Calculated properties

Compound  Space group  Theory  Remark  Result  measured
A15 Nb$_3$Sn  Pm-3n, cubic  PBE  -  E$_f$ -0.17 eV per atom  NbSn0.3333 (alloy, Pm-3n): formation enthalpy -21.59 kJ/mol, or -0.1678 eV/atom (298 K, Knudsen effusion mass spectrometry at high temperature)
ilmenite-type NaBiO$_3$  -  r2SCAN+rVV10  -  V/N 14.0 A^3/atom  volume 14.31 Å³/atom (diffraction)
BaIr2P2  I4/mmm  r²SCAN  -  V/N 20.0 A^3/atom  volume 19.58 Å³/atom (diffraction)
Ru2 Sb1 V1  Fm-3m, cubic  r²SCAN  -  volumetric mass density 10.33 g/cm³; decomposition energy (negative if stable) 72 meV/atom; atomization energy per atom 5.17 eV per atom  -
Cr1 Cs2 F6 Tl1  Fm-3m, cubic  r²SCAN  the magnetic order is undecided  magnetic moment per atom 0.00 μ_B/atom  -
rhombohedral BiFeO3  R3c  r2SCAN+U  -  modulus of elasticity in shear 44.7 GPa; Young modulus 118 GPa  -
Br6 Ca1 Cs2 Sn1  Fm-3m, cubic  r2SCAN+rVV10  -  volumetric mass density 3.98 g/cm³; decomposition energy (negative if stable) 24 meV/atom; atomization energy per atom 3.40 eV per atom  -
Be1 N1 Na1  Pnma, orthorhombic  r²SCAN  -  computed minimum direct band gap 2.30 eV  -